DFT results

Compound & Space group & Case & lab value & Method & Remark & Result \\
\hline
HfH$_2$SeS & C2/m & - & - & rVV10 & - & ΔH$_f$ -0.87 eV per atom \\
CsPbBr3 & R-3c & - & - & GW (G0W0@r²SCAN) & - & computed bandgap energy 3.40 eV \\
2H-SnS$_2$ & P-3m1 & uniaxially strained by -0.8% along [11-20] & - & r²SCAN+D3(BJ) & - & energy difference ΔE with respect to the unstrained lattice 0.610 meV/atom; uniaxial tensile stress (negative in compression) -1.030 GPa \\
SrTiNiAs2 & I-4m2 & - & - & hybrid DFT (HSE06) & doubtful & computed minimum direct band gap 0.658 eV \\
Al$_3$PtRu$_2$ & Cmmm & under an applied pressure of 3 GPa & - & DFT (r2SCAN) & without LO-TO splitting & highest Γ-point phonon frequency 361 1/cm \\
ScGaK$_2$O$_4$ & P2/m & - & - & r²SCAN+rVV10 & - & computed minimum direct band gap 3.967 eV \\
B2 GaCo & - & +3% biaxial strain parallel to (111) & unstrained GaCo (Pm-3m): volume 11.98 Å³/atom (diffraction) & MACE-MPA-0 (machine-learned potential) & - & atomic volume 12.5 Å³/atom \\
Al$_2$Hg & Fm-3m & - & - & hybrid DFT (HSE06) & - & atomic volume 20.5 Å³/atom \\
Sn$_5$Ge$_4$Si & Imm2 & - & - & r²SCAN+SOC & - & computed bandgap energy 0.00 eV \\
Ir$_5$Ru & Cmmm & +3% biaxial strain parallel to (001) & - & SevenNet-l3i5 (machine-learned potential) & - & min. optical phonon freq. at Γ (imag. as negative) 63.32 1/cm \\
SnKH & Ama2 & - & - & N12-SX & - & computed minimum direct band gap 0.966 eV \\
GaPdNb & I4mm & - & - & DFT (PBEsol) & - & min. optical phonon freq. at Γ (imag. as negative) 139.1 1/cm; phonon contribution to the basal-plane electrical resistivity at 300 K 13.76 μΩ·cm; phonon contribution to the c-axis resistivity at 300 K 16.43 μΩ·cm; λ 0.301; conduction-electron mean free path at 300 K 12.37 nm \\
Mo$_3$V$_2$Ta & Cmmm & - & - & DFT (PBEsol) & - & electron-phonon resistivity at 300 K 5.6 μΩ·cm \\
ScPO$_4$ & Cmmm & - & ScPO4 (I41/amd): optical gap 7.0 eV (single crystal, excitonic) & GW (G0W0@r²SCAN) & - & computed bandgap energy 3.56 eV \\
NiTa$_3$ & Pm-3n & - & - & BEEF-vdW & - & computed bandgap energy 0.00 eV \\
BiScSb$_2$Se$_2$Te$_4$ & Pm & +0.5% biaxial strain parallel to (010) & - & GLLB-SC & - & computed minimum direct band gap 1.277 eV \\
Ba4Hf3SnO12 & P4/mmm & - & - & DFT-LDA & - & computed bandgap energy 3.08 eV \\
Ir$_3$V & Pm-3m & under an applied pressure of 9 GPa & - & rVV10 & - & electronic DOS in a window of about ±0.2 eV centered on the Fermi energy 0.568 states/eV per atom; mean magnitude of the group velocity on the Fermi surface 4.633 10⁵ m/s \\
ScGeSe$_3$ & R-3 & - & - & GW (G0W0@HSE06) & - & computed bandgap energy 2.38 eV \\
Tl3OI & Pm-3m & - & - & DFT-LDA & - & atomic volume 27.6 Å³/atom \\
InSn$_3$O & Pm-3m & -2% biaxial strain parallel to (001) & - & hybrid DFT (HSE06) & - & min. optical phonon freq. at Γ (imag. as negative) -219.2 1/cm \\
CoCr$_2$ & Fd-3m & -1% biaxial strain parallel to (111) & - & hybrid DFT (HSE06) & without LO-TO splitting & highest Γ-point phonon frequency 320 1/cm \\
Na$_2$RbCsBrCl$_3$ & Cm & - & - & PBEsol+D3(BJ) & - & conduction-band effective mass 0.40 m_e \\
TaVPt2Al2 & P-4m2 & - & - & PET-OMat-S (machine-learned potential) & - & highest Γ-point phonon frequency of the simulation cell 332.5 1/cm; energy of mixing ΔE$_{mix}$ (reference states: TaPtAl and VPtAl, both in space group F-43m) 6.814 meV/atom \\
Ag$_2$Ca$_3$Si & P4/mmm & - & - & MACE-MPA-0 (machine-learned potential) & - & atomic volume 24.7 Å³/atom \\
GaCu$_2$Ti & P4/mmm & - & - & DFT (r2SCAN) & - & D$_{calc}$ 7.441 g/cm³; average nearest-neighbour interatomic distance 2.675 Å; lattice constant a 3.817 Å; c-axis lattice parameter 3.748 Å; min. NN distance for Cu 2.675 Å \\
Hf$_2$Y$_2$GeSi & P4mm & with the lattice vectors of Y$_2$Ti$_2$GeSi & - & DFT (r2SCAN) & - & electronic DOS in a window of about ±0.2 eV centered on the Fermi energy 0.727 states/eV per atom; direction-averaged Drude plasma frequency 3.077 eV; Drude plasma energy ħω_p along the c axis 1.920 eV; orientation-averaged ρλ product 17.80 10⁻¹⁶ Ω m²; basal-plane ρλ 14.07 10⁻¹⁶ Ω m²; ρ$_0$ × λ (∥ c) 37.98 10⁻¹⁶ Ω m² \\
GeSe$_2$ & I-42d & +3% biaxial strain in (110), no Poisson relaxation & unstrained GeSe2 (P21/c): band gap 2.5 eV (crystalline) & rVV10 & doubtful: it relaxed to a cell whose proportions differ from the given one's by over 8% & computed minimum direct band gap 1.096 eV \\
Ni$_2$YbSi$_2$ & I4/mmm & - & - & HSE12s & - & electronic DOS in a window of about ±0.2 eV centered on the Fermi energy 0.462 states/eV per atom \\
Cd$_2$Pt$_3$ & C2/m & - & - & DFT-LDA & - & electronic DOS in a window of about ±0.4 eV centered on the Fermi energy 0.557 states/eV per atom \\
ScCsS$_2$ & R3m & - & - & DFT (PBEsol) & - & atomic volume 24.9 Å³/atom \\
ZnPb$_5$MgTe$_7$ & R3m & - & - & hybrid DFT (HSE06) & - & computed bandgap energy 1.01 eV \\